{"formula": "Al4BP5", "sg": "Cm, #8", "xc": "DFT-PBE", "direction-averaged hole mass m_h (harmonic mean) [m_e]": 0.336}
{"formula": "Ta3Nb4VC2N6", "sg": "Cm", "xc": "DFT (r2SCAN)", "formation energy per atom [eV per atom]": -1.1}
{"formula": "δ-Pd2Al3", "sg": "P-3m1", "xc": "rSCAN", "electronic density of states near the Fermi level (within about 0.4 eV) [states/eV per atom]": 0.226}
{"formula": "stishovite (SiO2)", "sg": "P4_2/mnm, #136", "case": "(100) surface plane, film thickness 6.3 Å", "xc": "SevenNet-l3i5 (machine-learned potential)", "surface energy σ [J m-2]": 1.1, "expt.": "SiO2 (amorphous): mean surface energy 0.26 J/m² (296 K, total surface energy, anhydrous, heat of solution)"}
{"formula": "CsPbCl2F", "sg": "Cmmm", "xc": "DFT (r2SCAN)", "remark": "doubtful: it includes the strain energy of another functional's geometry", "E_mix (ref. CsPbF3 and CsPbCl3, both Amm2) [meV atom⁻¹]": 10.91}
{"formula": "skippenite (Bi2Se2Te)", "sg": "R-3m, #166", "xc": "PET-MAD-S 1.6+D3(BJ) (machine-learned potential)", "volume per atom [Å³ per atom]": 31, "expt.": "volume 29.43 Å³/atom (diffraction)"}
{"formula": "NaTl", "case": "(110) film, about 8 Å thick, with Pb for the outermost Na", "xc": "DFT-PBE", "mean nearest-neighbour distance [Å]": 3.319, "vertical height h between the lowest and highest atoms [Å]": 5.885, "nearest-neighbour distance from a substitution site to the rest of the slab [Å]": 3.300}
{"formula": "Nb3MoCo2", "sg": "Fmm2, #42", "case": "(110) surface plane, film thickness 6.4 Å", "xc": "DFT-PBEsol", "electronic density of states near the Fermi level (within about 0.2 eV) [states/eV per atom]": 1.244}
{"formula": "β-Sn3N4", "sg": "P63/m", "case": "(0001) surface, 8.6 Å film", "xc": "DFT-PBEsol", "electron affinity χ [eV]": 5.7}
{"formula": "BaAl5O9", "sg": "P6_3/mmc, #194", "case": "point defect S_O (site 1 of 3), 1 of 18 replaced", "xc": "DFT-PBE", "remark": "doubtful", "energy of substitution [eV]": 3.2}
{"formula": "Ta2O5", "sg": "Pmmn, #59", "case": "(010) surface plane, film thickness 19.7 Å", "xc": "DFT-PBE", "surface energy σ [J m-2]": 0.6}
{"formula": "LiZrSiP", "sg": "P4/nmm, #129", "xc": "DFT-PBE", "computed band gap E_g [eV]": 0.0}
{"formula": "MoCoSi", "sg": "F-43m, #216", "case": "(110) surface plane, film thickness 9.7 Å", "xc": "optB86b-vdW", "computed band gap E_g [eV]": 0.0}
{"formula": "Ta3CrSe8", "case": "2D form", "xc": "hybrid DFT (HSE06)", "net magnetic moment μ [μ_B/atom]": 0.2}
{"formula": "Mo2NbReS8", "case": "2D form", "xc": "DFT (r2SCAN)", "electron affinity χ [eV]": 4.4}
{"formula": "Sb2SeTe2", "sg": "R3m, #160", "case": "2D form, number of layers: 1", "xc": "HSE06@PBE", "remark": "doubtful", "ionization potential [eV]": 5.5}